PBEsol gives Al2As3Ga3Sb2 (Cm) (remark: doubtful) a mean electronic dielectric constant ε_∞ of 13.57 and a polarization-averaged long-wavelength refractive index of 3.684.

r²SCAN gives Al2Cu2NbPd2Ti (P-4m2) a ΔH_f of -0.46 eV per atom.

Experimentally, ZnSe (P63mc) has a band gap of 2.8 eV (wurtzite). HSE06 gives wurtzite ZnSe (P63mc) a calculated electronic band gap of 2.47 eV.

WC gives CHf2Sn MAX phase (sheared by +6.75% between the [1-100] and [0001] axes) a N(E) within ~0.2 eV of E_F of 0.387 states/eV per atom.

RPA@r2SCAN gives Nb6NiPt (Pm-3) a ΔH_f of -0.25 eV per atom.

When InP (F-43m) is measured, the volume is 25.27 Å³/atom (diffraction). PBEsol gives B1 InP a volume of 20.3 Å^3/atom.

PBEsol predicts that BaN2O4SrTa2 (I4mm) has a ΔH_f of -2.44 eV per atom.

MACE-MPA-0 (machine-learned potential) gives WNi3 (P63/mmc) a second-order elastic constant C44 of 73.40 GPa, a polycrystalline Poisson's ratio ν (Hill average) of 0.318, a v_L (polycrystal) of 5.183 km s⁻¹, a polycrystalline transverse sound velocity of 2.679 km s⁻¹ and a Debye temperature from elastic constants of 390.7 K.

LDA predicts that Br2HLu (P6_3/mmc) (remark: doubtful) has a conduction-band effective mass of 0.71 mₑ.

PET-OMat-S+D3(BJ) (machine-learned potential) predicts that GeMg4O8Si (P3m1) has a volume of 10.8 Å^3/atom.

HSE06 predicts that GeO4Zr (Cmmm) (ε_biax = +0.8% in the (010) plane) has a lattice parameter a of 6.557 Å, a length of lattice vector b of 6.654 Å, a c lattice constant of 3.084 Å, a mass per unit volume of 5.625 g/cm3, a ⟨d_NN⟩ of 1.947 Å and a distance from germanium to the closest atom in its first coordination shell of 1.896 Å.

PBEsol gives MgO4Sr (C2) a min. optical phonon freq. at Γ (imag. as negative) of 148.2 1/cm, a mean electronic dielectric constant ε_∞ of 3.433, a lattice thermal conductivity (κ_xx + κ_yy + κ_zz)/3 at 300 K of 3.738 W/(m·K), an orientation-averaged phonon thermal conductivity at 300 K for isotopically pure material of 3.746 W/(m·K) and a polarization-averaged long-wavelength refractive index of 1.853.